delafossite ScCuO$_{2}$ (space group R-3m) was studied in LAK, where its calculated band gap equals 2.58 eV. When ScCuO2 (R-3m) is measured, the optical gap is 3.88 eV (3-layer polytype, powder, UV-vis absorption spectra).
Within HSE06@PBE, Ta2O5 (space group C2/m) (-1.6% uniaxial strain along [010]) is found to have a calculated band gap of 5.04 eV. Measurements on unstrained Ta2O5 (phase not stated) find a band gap of 3.9 eV.
CdIn$_{2}$GeO$_{6}$ (space group P-6m2) (at 5 gigapascals) was studied in r2SCAN+rVV10, where its calculated band gap equals 0.00 eV.
Hf$_{3}$S$_{4}$Se$_{2}$ (space group P-3m1) (+1.5% biaxial strain in (0001), no Poisson relaxation) was studied in HSE06@PBE, where its calculated band gap equals 1.55 eV.
Within HSE06@PBE, rock-salt AgCl (initially in the B1 phase) is found to have a calculated band gap of 2.34 eV. In experiments on AgCl (Fm-3m), the band gap is 3.2 eV (indirect).
Within WC, NaLiNb$_{2}$O$_{6}$ (space group R3) (-1.6% axial strain in the [0001] direction) is found to have a calculated band gap of 3.24 eV.
Mg2SSe (space group R-3m) (+1.2% biaxial strain in the (11-20) plane) was studied in mBJ, where its calculated band gap equals 2.87 eV.
Within PBE, WVO4 (space group Cmmm) (-3% uniaxial strain along [100]) is found to have a calculated band gap of 0.00 eV.